DFT results

Nowotny–Juza LiZnN, (110) in-plane biaxial strain of +1.6%
functional: PBE+D3
remark: without LO-TO splitting
highest optical phonon frequency at Γ: 532 cm-1

CaF2-type NiSi2
functional: AM05
lowest zone-center optical phonon frequency (negative if imaginary): 316.4 cm-1

anhydrite (CaSO4) (Cmcm, no. 63), +1.6% [100] uniaxial strain
functional: DFT-LDA
volume: 12.3 Å^3/atom
measured: unstrained CaSO4 (Cmcm): volume 12.76 Å³/atom (diffraction)

NbWReS6, isolated sheet, biaxially strained in plane by +1.2%
functional: HSE06@PBE
calculated bandgap: 1.63 eV